First-principles data

## InSb3S6 [P2_1/m], p-type carriers
r2SCAN + spin-orbit coupling results
remark: The undoped crystal's own electrons and holes change the coefficient by 10 μV/K or more up to 10¹⁸ per cm³ at 900 K, and the second set's often at heavier doping and lower temperature too. Those values hang on the gap, and on giving electrons and holes the same relaxation time. r2SCAN usually makes a gap too narrow. HSE06 gives these bands a gap of 1.72 eV
absolute Seebeck coefficient S(T = 300 K) at doping level N = 1e+18 cm⁻³: 613 μV/K
absolute Seebeck coefficient S(T = 300 K) at doping level N = 1e+19 cm⁻³: 415 μV/K
absolute Seebeck coefficient S(T = 300 K) at doping level N = 1e+20 cm⁻³: 222 μV/K
absolute Seebeck coefficient S(T = 300 K) at doping level N = 1e+21 cm⁻³: 61 μV/K

## Hf2TiO6 [P4_2/mnm]
r²SCAN results
temperature derivative of the energy gap at 300 K: -0.37 meV/K
zero-point renormalization of the band gap: -610 meV
ΔEg at 300 K relative to the static-lattice gap: -655 meV
change in band gap from 0 to 300 K: -45 meV
average ion-clamped dielectric constant: 5.10

## Sr3InP3 [Pnma], absolute temperature 600 K
r2SCAN+rVV10 results
median group velocity vg of the heat carriers in the most thermally resistive direction: 1.5 km s⁻¹
median lifetime of heat-carrying phonons along the direction of lowest thermal conductivity: 7.3 ps

## NaPF6 [Fm-3m]
r²SCAN results
volume: 14.6 Å³/atom
expt.: volume 13.79 Å³/atom (diffraction)

## Bi2B8O15 [P-1], negative charge carriers (e⁻)
r2SCAN + spin-orbit coupling results
remark: The electrons are so heavy that they may hop rather than move in bands, which the calculation assumes
absolute Seebeck coefficient S(T = 900 K) at doping level N = 1e+18 cm⁻³: -776 μV/K
absolute Seebeck coefficient S(T = 900 K) at doping level N = 1e+19 cm⁻³: -577 μV/K
absolute Seebeck coefficient S(T = 900 K) at doping level N = 1e+20 cm⁻³: -378 μV/K
absolute Seebeck coefficient S(T = 900 K) at doping level N = 1e+21 cm⁻³: -178 μV/K

## WSb2O6 [P2_1]
r²SCAN results
highest phonon frequency ω_max: 982 cm⁻¹
highest LO phonon frequency at Γ: 982 cm⁻¹
phonon band center: 348 cm⁻¹
Debye temperature from the first moment of the phonon density of states: 667 K
maximum phonon gap: 7 cm⁻¹
energy of zero-point lattice vibrations: 64.7 meV/atom

## La2Ti3VO10 [C222]
r2SCAN+U results
remark: has imaginary modes; without LO-TO splitting
top zone-centre optical mode: 709 cm⁻¹

## LaGaTeO6 [P-31c]
r²SCAN results
Te–O nearest-neighbor distance: 1.93 Å
Ga–O nearest-neighbor distance: 1.99 Å
La–O nearest-neighbor distance: 2.46 Å